First-principles data

| formula | space group | system | functional | average volume per atom [Å³ per atom] | measured |
|---|---|---|---|---|---|
| Mg4Zn3O7 | I4/mmm | - | PET-OMAD-S (machine-learned potential) | 10 | - |
| HfSe2 | No. 29 | - | MACE-MPA-0 (machine-learned potential) | 23 | - |
| RuRh4Al5 | No. 123 | - | SOGGA | 13 | - |
| NaGaS2 | No. 140 | - | MS1 | 22 | - |
| Cu3AsSe3S | No. 160 | 4 GPa | r2SCAN | 20 | - |
| LaZnSi | No. 194 | - | HSE06 | 23 | - |
| Rb4AuBr3 | No. 65 | - | LDA | 37 | - |
| AgAlS2 | No. 194 | - | PET-MAD-S 1.6 (machine-learned potential) | 20 | AgAlS2 (P3m1): volume 18.14 Å³/atom (diffraction) |